- W2PtNi [Pmmm], +1% biaxial strain in the (001) plane: PBE softest optical mode frequency at q = 0 (negative if unstable) 75.17 cm-1
- monoclinic Ge1 O8 Si2 Sn1 [Pm]: PBE ΔEf -1.98 eV/atom
- rhombohedral Ag1 Br2 Cu1 [R-3m], lattice parameters set to AgCuCl2 values: HSE06+D3(BJ) theoretical energy gap 2.03 eV
- orthorhombic O4 P1 Ti1 [Cmcm]: PBEsol (remark: doubtful) DOS within ~0.4 eV of EF 0.268 states/eV per atom
- HT-clinoenstatite MgSiO3, -2% [010] uniaxial strain: PBEsol maximum distance from Mg to its first-shell neighbors 2.256 Å, average transverse strain 0.562 %
- cubic Cl3 Cu1 K1 [Pm-3m]: PBE DOS within ~0.2 eV of EF 0.320 states/eV per atom
- trigonal Ga4 Pb1 Te7 [P-3m1], ε_biax = -3% in the (0001) plane: PBE+D3(BJ) theoretical energy gap 0.00 eV
- rhombohedral O8 Si3 Ti1 [R-3m], ordered, space group R-3m, 38% unlike pairs: SevenNet-0+D3(BJ) (machine-learned potential) volume per atom 18.9 Å³/atom
- orthorhombic Ge1 O8 Si1 Sn2 [Cmmm], +1.5% [010] uniaxial strain: HSE06@PBE theoretical energy gap 3.19 eV
- VPBr, sheet, +2% biaxial strain in its plane: LDA theoretical energy gap 0.00 eV
- rhombohedral In7 Te10 [R32], ε_biax = -2.4% in the (11-20) plane: PET-MAD-S 1.6 (machine-learned potential) strain energy 5.440 meV atom⁻¹, average in-plane stress (σxx + σyy)/2 (tensile > 0) -1.007 GPa
- orthorhombic Ca1 O3 Ti1 [Amm2]: PBEsol density 3.918 g/cm3, ⟨dNN⟩ 1.967 Å, unit cell dimension a 3.827 Å, cell length b 5.432 Å, cell parameter along the c axis 5.543 Å, mean bond length between the Ca site and its 12 nearest neighbours 2.747 Å; vs lab value: Ca1 O3 Ti1 (orthorhombic phase II, Pnma): density 4.1 g/cm³ (298 K)
- antiferrodistortive EuTiO3, ε_biax = -1.2% in the (001) plane: LDA magnetization M 1.36 μB/atom; vs lab value: unstrained EuTiO3 (I4/mcm): saturation moment per atom 1.386 μB (powder, in a saturating field, 1.3 K, saturation magnetisation above 1.4 T)
- tetragonal Ba1 Ge1 Ni2 Sn1 [I4mm], +1% [110] uniaxial strain: PET-OMat-S (machine-learned potential) volume per atom 22.2 Å³/atom
- monoclinic Ag1 F5 Li4 [C2/m]: PET-MAD-S 1.6+D3(BJ) (machine-learned potential) ΔEf -2.76 eV/atom
- tetragonal Fe5 Ni2 Pt3 [P4/mmm]: PBE magnetization M 1.60 μB/atom
- rhombohedral ordered Cs0.5Na0.5F [R-3m]: PBEsol compression modulus 32 GPa
- monoclinic Cu2 In1 O4 Sc1 [C2/m]: PBEsol mean bond length between the Sc site and its 6 nearest neighbours 2.118 Å
- tetragonal Hf2 O6 Sn1 Sr1 [P4/mmm]: PBEsol volume per atom 13.9 Å³/atom
- tetragonal Al2 Ni1 Ru1 [P4/mmm], ε_biax = +2% in the (110) plane, all other strains zero: LAK DOS within ~0.2 eV of EF 0.339 states/eV per atom, ⟨vF⟩ 5.367 10⁵ m/s
- Pt3IrGe2Si2 [Pm]: revTPSS (remark: doubtful: it includes the strain energy of another functional's geometry) ΔEf -0.62 eV/atom
- rhombohedral C2 Fe1 Mn1 O6 [R-3], ε_biax = -1.5% in the (0001) plane: PET-OMat-S (machine-learned potential) strain energy 3.276 meV atom⁻¹, average in-plane stress (σxx + σyy)/2 (tensile > 0) -3.292 GPa
- NbW3Te8 [Pmm2]: LDA (remark: doubtful: it includes the strain energy of another functional's geometry) ΔEf -0.18 eV/atom
- tetragonal ordered Hf0.5Zr0.5N [P4/mmm], P = 9 GPa: PBEsol volume per atom 11.2 Å³/atom
- beta-brass (CuZn) [Pm-3m]: LDA (VWN) DOS within ~0.2 eV of EF 0.244 states/eV per atom
- tetragonal Cu1 Ga1 La2 [P4/mmm]: PBE density 6.628 g/cm3, ⟨dNN⟩ 3.210 Å, unit cell dimension a 3.681 Å, cell parameter along the c axis 7.603 Å, mean bond length between the Ga site and its 14 nearest neighbours 3.452 Å
- Zr2N2ClBr [Pmm2]: PBE+D3(BJ) (remark: doubtful; without LO-TO splitting) highest phonon wavenumber at q = 0 (without LO–TO splitting) 645 cm-1
- trigonal Co3 Sn4 V4 [P3m1], lattice parameters set to Co3Ni4Sn4 values: PBEsol DOS within ~0.4 eV of EF 1.077 states/eV per atom
- tetragonal Ga2 Ta3 [P4/mbm], ε_biax = +1% in the (110) plane: PET-OMat-S (machine-learned potential) volume per atom 17.0 Å³/atom
- Bi4PO4Br [C2/m]: MACE-MPA-0 (machine-learned potential) ΔEf -0.99 eV/atom
- cubic VN: PBEsol volume per atom 8.5 Å³/atom; vs lab value: volume 8.79 Å³/atom (diffraction)
- monoclinic O4 Sn1 Zr1 [C2], ε_biax = +1% in the (001) plane: HSE06@PBE theoretical energy gap 4.30 eV